First-principles data

formula & space group & functional & atomic volume [A^3/atom] & expt. \\
\hline
Ba4Sr4Zn4TaW3O24 & P-43m & DFT-r2SCAN & 13.0 & - \\
Sc4In2N3 & P-3m1 & DFT-r2SCAN & 15.3 & - \\
Al2Ge2Te5 & P-3m1 & r2SCAN+D4 & 30.3 & - \\
FeInV2O8 & C2/m & r2SCAN+U & 13.0 & - \\
Hf2NiAl3 & R-3m & DFT-PBEsol & 15.9 & - \\
BeZn5P4 & Pmmn & DFT-r2SCAN & 17.4 & - \\
La8PdTa6MoO32 & P1 & r2SCANh & 13.6 & - \\
Y6Hf5N9 & R3m & DFT-r2SCAN & 14.5 & - \\
Mo6NiZn3N2 & P2_1 & DFT-r2SCAN & 12.7 & - \\
CaHgSn2(SO4)6 & R3 & r2SCANh & 14.7 & - \\
NaY3SiS7 & P63 & DFT-r2SCAN & 20.5 & volume 19.64 Å³/atom (diffraction) \\
In31Bi29O & Cm & r2SCAN+rVV10 & 30.2 & - \\